[PET-OMat-S (machine-learned potential)] In4AlSb5 (R3m): lowest q = 0 optical phonon frequency ν_opt (minus sign if imaginary) = 22.19 cm-1
[DFT (PBEsol)] AlInSc₂O₆ (P-6m2, #187): average electron effective mass = 0.55 m₀
[MACE-MPA-0 (machine-learned potential)] In₃Ni₂ (P-3m1, #164), under biaxial strain of +0.5% in the (11-20) plane: strain-induced change in total energy = 0.462 meV atom⁻¹, mean in-plane stress σ∥ (positive = tensile) = 0.803 GPa
[WC] PbSb2O6-type CaSb2O6 (P-31m), +1.6% biaxial strain in the (10-10) plane: calculated bandgap energy = 2.61 eV; vs experiment: unstrained CaSb2O6 (layered structure, P-31m): band gap = 3.6 eV
[DFT (r2SCAN)] AlGaIn₂O₆ (R3, #146), under biaxial strain of +2.4% in the (0001) plane: calculated bandgap energy = 2.28 eV
[PET-MAD-S 1.6+D3(BJ) (machine-learned potential)] NaKGeF₆ (F-43m, #216), -1.5% (001) biaxial strain, out-of-plane dimension fixed: strain-induced change in total energy = 2.306 meV atom⁻¹, mean in-plane stress σ∥ (positive = tensile) = -1.834 GPa
[GLLB-SC] MoW₂S₃Se₃, freestanding sheet: calculated Eg^dir = 2.188 eV
[DFT (PBEsol)] Co₃Si₂ (P-6m2, #187): magnetization M = 0.26 μB/atom
[DFT (r2SCAN)] Pd₄Co₂Ge₂Si (Pm, #6): magnetization M = 0.22 μB/atom
[PET-MAD-S 1.6 (machine-learned potential)] HfSiO₄ (F-43m, #216), under biaxial strain of -2.25% in the (001) plane: strain-induced change in total energy = 4.956 meV atom⁻¹, mean in-plane stress σ∥ (positive = tensile) = -1.546 GPa
[DFT (PBEsol)] GaSc₃H₁₂ (R-3m, #166): enthalpy of formation = -0.03 eV/atom
[DFT (PBEsol)] Nb₂CaBaO₆ (P4/mmm, #123), under biaxial strain of -3% in the (001) plane (remark: doubtful): density of states N(E) averaged over approximately EF ± 0.2 eV = 0.239 states/eV per atom
[DFT (r2SCAN)] TaNO (C2/m), -0.8% biaxial strain in the (001) plane: lattice constant a = 12.98 Å, unit-cell parameter b = 3.833 Å, length of lattice vector c = 6.758 Å, mass density = 8.736 g/cm^3, avg. NN distance rNN = 1.940 Å, shortest O–neighbor distance in the first coordination shell = 1.913 Å; vs experiment: TaNO (C2/m): a = 12.931, b = 3.874, c = 6.698 Å (powder X-ray diffraction, on the paper's own axes)
[PW91] Ba₆LiNaN₂ (P-6m2, #187), under biaxial strain of +1% in the (0001) plane: density of states N(E) averaged over approximately EF ± 0.2 eV = 0.751 states/eV per atom
[PBE+rVV10L] PbSiP2 (R3m), at 2 GPa: cell volume per atom = 24.8 Å³/atom
[MACE-MPA-0 (machine-learned potential)] Hg₃SSeTe (P3m1, #156): cell volume per atom = 31.8 Å³/atom
[PBE+D2] Ga4Se3S (P3m1): directionally averaged hole effective mass (harmonic mean) = 0.261 m₀
[HSE06@PBE] fluorite ZrO₂: calculated bandgap energy = 5.33 eV; vs experiment: band gap = 5.8 eV (cubic fluorite, indirect)
[SevenNet-0 (machine-learned potential)] Sn2GeSiO8 (P2): cell volume per atom = 10.4 Å³/atom
[SevenNet-0 (machine-learned potential)] AuTaO4 (P2/c): G_Hill = 21.25 GPa, Young's modulus (Voigt–Reuss–Hill average) = 56.18 GPa, Poisson's ratio (Voigt–Reuss–Hill average) = 0.322, aggregate compressional wave velocity VP = 3.005 km s⁻¹, transverse wave speed cT in a polycrystalline solid = 1.541 km s⁻¹, elastic-constant Debye temperature TD = 214.9 K
[DFT (PBEsol)] NiRu₂ (P-62m, #189): cell volume per atom = 12.4 Å³/atom
[PW91] Al₂CuPt (P2/m, #10), +3% (001) biaxial strain, out-of-plane dimension fixed: density of states N(E) averaged over approximately EF ± 0.2 eV = 0.346 states/eV per atom, average electron speed at the Fermi level = 7.117 10⁵ m/s
[DFT (PBEsol)] TiHfSr₂O₆ (P4/mmm, #123), +3% [100] uniaxial strain, lateral dimensions fixed: average electron effective mass = 0.63 m₀
[DFT (PBEsol)] LiFeP (P4/nmm): enthalpy of formation = -0.72 eV/atom